DFT results

Formula  Symmetry  measured  Functional  Volume [Å³ per atom]
Sb2S3  P21/m  Sb2S3 (Pnma): volume = 24.38 Å³/atom (293 K, diffraction)  r2SCAN+rVV10  27.2
Ruddlesden–Popper K2Eu2Ti3O10  -  -  r²SCAN  12.9
Sm3Ir2Si2  Cmcm  volume = 20.58 Å³/atom (diffraction)  r²SCAN  20.8
CrAlP2 (chromium aluminum phosphide)  I-42d  -  GGA-PBE  20.4